Simulation summary

Task: estimate the WC result for WC-type vanadium mononitride (space group P-6m2) (+3% [1-100] uniaxial strain, lateral dimensions fixed).
Answer: electronic DOS in a window of about ±0.2 eV centered on the Fermi energy 0.161 states/eV per atom

Q: What does r2SCAN give for beta-FeB (space group Pnma) (-0.8% biaxial strain in the (001) plane)?
A: The electronic DOS in a window of about ±0.2 eV centered on the Fermi energy is 0.590 states/eV per atom, the spin polarization near the Fermi level is -33.40 % and the largest local magnetic moment (spin contribution) is 1.934 Bohr magnetons.
In the lab, unstrained FeB (Pnma) shows an ordered moment of 1.1 μB (for Fe, 4 K, magnetisation).

Q: What does LDA give for L12 hafnium trialuminide?
A: The electronic DOS in a window of about ±0.2 eV centered on the Fermi energy is 0.447 states/eV per atom.

Task: estimate the PBE result for AlNi (space group R-3m).
Answer: electronic DOS in a window of about ±0.2 eV centered on the Fermi energy 0.406 states/eV per atom and average Fermi velocity 6.276 10⁵ m/s

Task: estimate the PBE result for Si3Ge2Sn (space group P3m1) (+1% axial strain in the [0001] direction).
Answer: electronic DOS in a window of about ±0.2 eV centered on the Fermi energy 0.077 states/eV per atom, strain energy 0.989 meV per atom and σ (uniaxial, tension positive) 1.291 GPa

Q: What does PBEsol give for WC-type niobium mononitride?
A: The electronic DOS in a window of about ±0.2 eV centered on the Fermi energy is 0.118 states/eV per atom, the shear modulus (VRH average) is 228.3 GPa, the isotropic Young's modulus in the Voigt–Reuss–Hill (VRH) scheme is 559.2 GPa, the stiffness matrix element C11 is 604.0 GPa, the stiffness matrix element C12 is 222.6 GPa and the stiffness matrix element C13 is 148.4 GPa.
As measured, NbN (hexagonal epsilon-NbN, P63/mmc) has a shear modulus of 200.5 GPa (ceramic, 300 K, ultrasonic interferometry). As measured, NbN (ε, hexagonal, P63/mmc) has a Young's modulus of 480 GPa.

Task: estimate the PBEsol result for MgAg2 (space group Immm) (-2.25% axial strain in the [001] direction).
Answer: electronic DOS in a window of about ±0.2 eV centered on the Fermi energy 0.294 states/eV per atom, average Fermi velocity 12.40 10⁵ m/s, strain energy 2.112 meV per atom and σ (uniaxial, tension positive) -1.940 GPa

Q: What does PBE give for an isolated sheet of NiO (nickel monoxide) (uniaxial ΔL/L0 = +0.8% along the in-plane direction orthogonal to a shortest lattice vector)?
A: The electronic DOS in a window of about ±0.2 eV centered on the Fermi energy is 0.641 states/eV per atom, the spin polarization near the Fermi level is -45.14 %, the largest local magnetic moment (spin contribution) is 0.965 Bohr magnetons, the strain energy is 0.516 meV per atom and the uniaxial stress (tension positive) is 0.716 N/m.

Task: estimate the PBE result for Ta2GeSi3 (space group C2).
Answer: electronic DOS in a window of about ±0.2 eV centered on the Fermi energy 0.328 states/eV per atom

Task: estimate the LDA result for Be2YNbSi2 (space group P-3m1) ((0001)-plane biaxial strain: -2%).
Answer: electronic DOS in a window of about ±0.2 eV centered on the Fermi energy 0.204 states/eV per atom

Task: estimate the PBE result for Ni2InSb (space group Pmma) (+2% uniaxial strain along [001], other dimensions held).
Answer: electronic DOS in a window of about ±0.2 eV centered on the Fermi energy 0.477 states/eV per atom, strain energy 3.297 meV per atom and σ (uniaxial, tension positive) 2.925 GPa

Task: estimate the PBEsol result for LiHg3 (space group P6_3/mmc) ((0001)-plane biaxial strain: +1.2%).
Answer: electronic DOS in a window of about ±0.2 eV centered on the Fermi energy 0.301 states/eV per atom and mean in-plane stress σ∥ (positive = tensile) 0.486 GPa

Q: What does WC give for Ba2TiRuO6 (space group Amm2)?
A: The electronic DOS in a window of about ±0.2 eV centered on the Fermi energy is 0.383 states/eV per atom and the spin polarization near the Fermi level is 17.56 %.

Task: estimate the MS2 result for CuAg2Sn (space group Fm-3m).
Answer: electronic DOS in a window of about ±0.2 eV centered on the Fermi energy 0.214 states/eV per atom and average Fermi velocity 12.27 10⁵ m/s

Task: estimate the PBEsol result for LiSc (space group Pm-3m).
Answer: electronic DOS in a window of about ±0.2 eV centered on the Fermi energy 1.447 states/eV per atom, average Fermi velocity 2.435 10⁵ m/s, shear modulus (VRH average) 20.50 GPa, isotropic Young's modulus in the Voigt–Reuss–Hill (VRH) scheme 52.12 GPa, stiffness matrix element C11 52.79 GPa and stiffness matrix element C12 30.51 GPa

Q: What does PBE+D3(BJ) give for Sn3C2Ge (space group I-4m2) (-1% uniaxial strain along [110]) (remark: doubtful)?
A: The electronic DOS in a window of about ±0.2 eV centered on the Fermi energy is 0.117 states/eV per atom.